Simulation summary

crystal & symmetry & case & method & calculated energy band gap [eV] & observed \\
\hline
β-zirconium nitride chloride & - & biaxially strained by -1.5% in the (0001) plane & hybrid DFT (HSE06) & 2.73 & unstrained ZrNCl (R-3m): band gap 3.0 eV \\
trigonal Se & P3221 & -1.2% biaxial strain in the (0001) plane & LDA (VWN) & 0.26 & unstrained Se (P3121): band gap 1.8 eV (298 K) \\
Zn$_{2}$HfSnO$_{6}$ & #146 & - & HSE06+D3(BJ) & 4.25 & - \\
HfSnSe$_{4}$ & #164 & 1.5 GPa & GW (G₀W₀@PBE) & 0.61 & - \\